{"compound": "HfTa4C5", "space_group": "C2/m", "system": "(100) surface, 9.1 Å film", "method": "GGA-PBEsol", "electronic density of states near the Fermi level (within about 0.2 eV) [states/eV per atom]": 0.429}
{"compound": "(001) α-MoSi2 surface", "space_group": "I4/mmm, No. 139", "system": "film 7.8 angstroms in thickness", "method": "vdW-DF-cx", "work function Φ [eV]": 4.6, "experimental value": "MoSi2 (I4/mmm): work function 4.73 eV"}
{"compound": "TiSi2", "system": "(100)-cut slab, about 7 Å thick, with hafnium in place of the outermost titanium", "method": "GGA-PBEsol", "calculated E_g [eV]": 0.0}
{"compound": "InLiO2", "space_group": "P4/nmm, No. 129", "system": "neutral Li_i defect, (001) biaxial strain ε = +1.5% (indexed on the ordered crystal's axes), 32 atoms per cell, elemental reference states", "method": "PBEsol+D3", "remark": "doubtful: it includes the strain energy of another functional's geometry", "ΔE_f [eV]": -1.5}
{"compound": "LiCoO2", "space_group": "P4/mmm", "method": "WC", "net magnetic moment μ [Bohr magnetons per atom]": 0.6}
{"compound": "Al2AsSb", "space_group": "P3m1", "system": "Zn substituting for Al (site 1 of 6), 16.7% Zn", "method": "r²SCAN", "lattice parameter a [Å]": 4.162, "cell parameter along the c axis [Å]": 20.75, "average of the 4 shortest interatomic distances from the doping site [Å]": 2.504, "ΔV_atom/V_atom [%]": -0.533}
{"compound": "Li3PS2Se2", "space_group": "Fmm2, No. 42", "method": "GGA-PBEsol", "remark": "doubtful: it includes the strain energy of another functional's geometry", "E_f [eV/atom]": -0.8}
{"compound": "CuPt-ordered InGaSb2", "space_group": "R3m", "method": "r²SCAN", "atomic volume [Å3/atom]": 32}
{"compound": "α-quartz SiO2", "space_group": "P3121", "method": "LAK", "calculated E_g (direct) [eV]": 6.592, "experimental value": "SiO2 (P42/mnm): optical gap 8.75 eV (single crystal, 290 K, optical absorption threshold)"}
{"compound": "HfZrTi2O8", "space_group": "Imm2", "method": "HSE", "calculated E_g [eV]": 3.9}
{"compound": "(11-20) ordered In0.25Al0.75P surface", "space_group": "P3m1, No. 156", "system": "film 9.9 angstroms in thickness", "method": "HSE06@PBE", "valence band maximum below the vacuum level [eV]": 6.0}
{"compound": "Sn2TiO6", "space_group": "C222, No. 21", "method": "SevenNet-l3i5 (machine-learned potential)", "atomic volume [Å3/atom]": 23}